Calculated properties

According to r2SCAN+rVV10, MgGeN2 (magnesium germanium nitride) (space group I-42d) has a volume of 11.7 Å^3/atom.
Experiment gives Mg2Rh5GeB2 (P4/mbm) a volume of 12.61 Å³/atom (diffraction). At the DFT (r2SCAN) level, Mg2Rh5GeB2 (space group P4/mbm) shows a volume of 12.7 Å^3/atom.
According to r2SCAN+rVV10, CsCaAlTe3 (cesium calcium aluminum telluride) (space group Cmcm) has a volume of 37.3 Å^3/atom.
At the r2SCAN+rVV10 level, Sc2Re2C3 (scandium rhenium carbide) (space group C2/m) shows a volume of 12.7 Å^3/atom.
As measured, RbNbO3 (Amm2) has a volume of 13.63 Å³/atom (300 K, diffraction). According to hybrid DFT (HSE06), perovskite-type RbNbO3 (space group Amm2) has a volume of 13.9 Å^3/atom.
According to r2SCAN+D4, Mo2CCl2 (space group P-3m1) has a volume of 16.6 Å^3/atom.
According to r2SCAN+rVV10, Li3Ag2B2 (lithium silver boride) (space group R-3m) has a volume of 12.9 Å^3/atom.
According to r2SCAN+D4, AsPS3 (space group C2) has a volume of 23.9 Å^3/atom.
At the r2SCAN+rVV10 level, BaHSI (space group P6_3mc) shows a volume of 33.1 Å^3/atom.
When K2SnO3 (Pnma) is measured, the volume is 17.66 Å³/atom (diffraction). At the DFT (r2SCAN) level, K2SnO3 (potassium stannate) (space group Pnma) shows a volume of 17.4 Å^3/atom.
At the DFT (r2SCAN) level, BaNb5O8 (space group P4/m) shows a volume of 12.9 Å^3/atom.
At the r2SCAN+rVV10 level, Ag2ZnCl6 (silver zinc chloride) (space group C222) shows a volume of 23.3 Å^3/atom.
At the DFT (r2SCAN) level, NbP3O10 (space group P1) shows a volume of 15.8 Å^3/atom.
At the r2SCAN+rVV10 level, delafossite YCuO2 (space group R-3m) shows a volume of 15.2 Å^3/atom.
According to DFT (r2SCAN), LaC6 (lanthanum carbide) (space group P6_3/mmc) has a volume of 11.1 Å^3/atom.
At the hybrid DFT (HSE06) level, Al10SiO17 (space group P63mc) shows a volume of 10.7 Å^3/atom.
Experimentally, Sr2(C2HO4)2(C2O4)·2H2O (P21/c) has a volume of 10.95 Å³/atom (diffraction). According to DFT (r2SCAN), Sr2(C2HO4)2(C2O4)·2H2O (space group P2_1/c) has a volume of 10.9 Å^3/atom.
When Ta2O5 (Pmmm) is measured, the volume is 12.73 Å³/atom (diffraction). At the hybrid DFT (HSE06) level, B-tantalum pentoxide shows a volume of 12.0 Å^3/atom.
At the DFT (r2SCAN) level, Tl3AsO4 (thallium(I) arsenate) (space group P6_3) shows a volume of 21.5 Å^3/atom.
According to r2SCAN+rVV10, TlPSe2S (space group Immm) has a volume of 26.3 Å^3/atom.
At the r2SCAN+rVV10 level, Pb2Cu2Te3 (lead copper telluride) (space group Pnma) shows a volume of 29.1 Å^3/atom.
According to DFT (r2SCAN), MoN2 (molybdenum dinitride) (space group P6_3/mmc) has a volume of 9.5 Å^3/atom.
At the optB86b-vdW level, PbGeBr2Cl2 (space group Pm) shows a volume of 29.4 Å^3/atom.
When ThSn2 (Cmcm) is measured, the volume is 27.79 Å³/atom (diffraction). According to DFT (r2SCAN), ThSn2 intermetallic (space group Cmcm) has a volume of 28.6 Å^3/atom.